First-principles data

Compound & Symmetry & Case & Functional & Atomic volume [Å3/atom] & experiment \\
\hline
disodium telluride & Fm-3m, no. 225 & +0.8% axial strain in the [110] direction & DFT-PBEsol & 32 & unstrained Na2Te (Fm-3m): volume = 32.42 Å³/atom (diffraction) \\
lanthanum oxyselenide & P-3m1, no. 164 & - & DFT-PBEsol & 20 & volume = 20.44 Å³/atom (diffraction) \\
fcc Ir & Fm-3m & at 5 GPa & MEAM (force field) & 14 & Ir (Fm-3m) at ambient pressure: volume = 14.15 Å³/atom (diffraction) \\
Heusler InAu2Hf & - & - & DFT-PBEsol & 19 & volume = 17.28 Å³/atom (diffraction) \\
gahnite (zinc aluminate) & - & external pressure of 12 GPa & DFT-PBEsol & 9 & ZnAl2O4 (Fd-3m) at ambient pressure: volume = 9.44 Å³/atom (diffraction) \\
NbTi2CN2 & I4/mmm, no. 139 & - & PET-OMat-S (machine-learned potential) & 10 & - \\
NbTiCP & P4/mmm, no. 123 & - & AM05 & 13 & - \\
Ca-Zn compound CaZn5 & P6/mmm, no. 191 & - & DFT-PBEsol & 17 & - \\
blue gold (In2Au) & - & +1% axial strain in the [110] direction & DFT-PBEsol & 23 & unstrained In2Au (Fm-3m): volume = 22.91 Å³/atom (diffraction) \\
BAlNP & Pmm2, no. 25 & - & DFT-r2SCAN & 11 & - \\
ordered Mg0.5Zn0.5Se & P3m1, no. 156 & (0001) plane strained biaxially by -1% & DFT (LDA) & 23 & - \\
SiO2 & Cc & - & DFT-r2SCAN & 15 & volume = 14.65 Å³/atom (diffraction) \\